Simulation summary

Formula, Space group, Theory, Result, measured
IrTe6Br3, #167, HSE06 hybrid DFT, calculated E_g^dir 1.81 eV, -
ScInSe2, R-3m, HSE06 hybrid DFT, calculated E_g^dir 1.52 eV, -
SrSiN2, I-42d, HSE06 hybrid DFT, calculated E_g^dir 4.79 eV, "SrSiN2 (P21/c): band gap 4.2 eV (powder, diffuse reflectance)"
lithium orthoniobate, #186, HSE06 hybrid DFT, calculated E_g^dir 7.03 eV, -
InSiI5, #1, r2SCAN+rVV10, calculated E_g^dir 2.68 eV, -
antifluorite potassium hexachlororhenate, -, HSE06 hybrid DFT, calculated E_g^dir 3.00 eV, -
calcium borohydride, #118, HSE06 hybrid DFT, calculated E_g^dir 7.24 eV; D_calc 0.92 g/cm3; E_compound − E_competing phases 24 meV atom⁻¹, Ca(BH4)2 (phase not stated): density 1.069 g/cm³
KSnSb, #186, HSE06 hybrid DFT, calculated E_g^dir 0.78 eV, -